DFT results

[GGA-PBEsol] orthorhombic HfSiO4 [Cmmm, No. 65], under an applied pressure of 5 GPa: theoretical smallest direct gap = 1.820 eV
[optB88-vdW] Y2OSe2, 2D slab, in the unit cell of Bi2OSe2: E_vac − E_CBM = 4.6 eV
[GGA-PBE] rhombohedral cadmium mercury sulfide (CdHgS2) [R3m, No. 160], under uniaxial strain of -0.5% in the [11-20] direction: volume per atom = 26 Å3/atom
[r²SCAN] Ag2HgSiTe4 [I-42m]: ΔE_f = -0.1 eV/atom
[AM05] WSn3S7Se, 2D slab (remark: doubtful): electron work function = 5.6 eV
[r²SCAN] WMoSe3Te, 2D slab: CBM effective mass = 0.48 mₑ
[r²SCAN] cubic ZnLi intermetallic [Pm-3m, No. 221]: volume per atom = 14 Å3/atom [experiment: ZnLi (Fd-3m): volume 15.14 Å³/atom (diffraction)]
[GGA-PBEsol] YScInN3 [Imm2], +3.6% shear strain between [001] and [100]: static relative permittivity = 53